Calculated properties

r²SCAN run on NbMo₂Ga (space group P4₂/mmc, #131) finished: volume = 15.7 Å³/atom
r²SCAN run on Zr2ReTc3 (space group P63/mmc) finished: volume = 17.1 Å³/atom
GGA-PBEsol run on Cu3Au-type LiAu₃ finished: volume = 15.8 Å³/atom; vs experimental value: volume 15.68 Å³/atom (diffraction)
r2SCAN+rVV10 run on Hg3ZrTe2Br6 (space group R-3m), no spin finished: volume = 33.7 Å³/atom